We ran r2SCAN on Na4Tl3AgO8 (space group #12) and found that its theoretical band gap with SOC is 1.14 eV.
When BaTa3Se6 (space group #193) is calculated with HSE06, the theoretical band gap with SOC is 0.00 eV.
We ran r2SCAN on Ta6NbRu (space group I4/mmm) and found that its theoretical band gap with SOC is 0.00 eV.
When AgNbTe2 (space group #8) is calculated with r2SCAN+rVV10, the theoretical band gap with SOC is 0.00 eV.
We ran r2SCAN on CrPd2Au6 (space group #12) and found that its theoretical band gap with SOC is 0.00 eV.
When KPdCmO3 (space group #12) is calculated with r2SCAN, the theoretical band gap with SOC is 0.73 eV.
We ran r2SCAN on ordered Mg1.5Hg1.5Pd (space group #189) and found that its theoretical band gap with SOC is 0.00 eV.
We ran HSE06 on Ba3Au2As4 (space group C2/m) and found that its theoretical band gap with SOC is 0.00 eV.
When CsCl-type AuCd is calculated with r2SCAN, the theoretical band gap with SOC is 0.00 eV.
We ran HSE06 on SrHf2S4 (space group Cmcm) and found that its theoretical band gap with SOC is 0.00 eV.
We ran r2SCAN on Mg4Pd3Pt (space group #166) and found that its theoretical band gap with SOC is 0.00 eV.
When Y3CmV4O16 (space group #21) is calculated with r2SCAN, the theoretical band gap with SOC is 1.87 eV.
We ran r2SCAN+rVV10 on Tl2InUTe4 (space group #10) and found that its theoretical band gap with SOC is 0.00 eV.
When Pd3Sn2S2 (space group I213) is calculated with r2SCAN, the theoretical band gap with SOC is 0.00 eV.
When ordered Sr2NBr0.2Cl0.8 (space group #166) is calculated with HSE06, the theoretical band gap with SOC is 2.92 eV.
When Sr2LaAu3 (space group Cmmm) is calculated with r2SCAN, the theoretical band gap with SOC is 0.00 eV.
When La2SiTe (space group R-3m) is calculated with HSE06, the theoretical band gap with SOC is 0.00 eV.
Experimentally, SnSe0.2S0.8 (alloy, orthorhombic, Pnma) has a smallest direct gap of 1.2 eV (film, UV-Vis transmission). We ran HSE06 on ordered SnSe0.2S0.8 (space group #12) and found that its theoretical band gap with SOC is 0.16 eV.
We ran r2SCAN on HfZrSbP (space group P-3m1) and found that its theoretical band gap with SOC is 0.00 eV.
When ordered Sr0.5Ca0.5Sn3 (space group #123) is calculated with r2SCAN, the theoretical band gap with SOC is 0.00 eV.
We ran r2SCAN+rVV10 on Ca3EuSb2O (space group #107) and found that its theoretical band gap with SOC is 0.00 eV.
When Sr3InP (space group #12) is calculated with HSE06, the theoretical band gap with SOC is 0.00 eV.
When AsTeO5 (space group #15) is calculated with HSE06, the theoretical band gap with SOC is 0.00 eV.
We ran r2SCAN on SrCa2YPt (space group #123) and found that its theoretical band gap with SOC is 0.00 eV.
When Hf4MoGe3 (space group #140) is calculated with r2SCAN, the theoretical band gap with SOC is 0.00 eV.
When SrAg4Bi2 (space group #166) is calculated with HSE06, the theoretical band gap with SOC is 0.00 eV.
When Ti5Fe4Au (space group P4/mmm) is calculated with r2SCAN, the theoretical band gap with SOC is 0.00 eV.
When CoGaSn2Te (space group #123) is calculated with HSE06, the theoretical band gap with SOC is 0.00 eV.
We ran HSE06 on Cu2InS3 (space group #9) and found that its theoretical band gap with SOC is 0.00 eV.
When SrCuBi2 (space group P4/nmm) is calculated with r2SCAN+rVV10, the theoretical band gap with SOC is 0.00 eV.
When Ta4ZnC3 (space group P63/mmc) is calculated with r2SCAN, the theoretical band gap with SOC is 0.00 eV.
We ran r2SCAN on TlCuTeS3 (space group #63) and found that its theoretical band gap with SOC is 0.00 eV.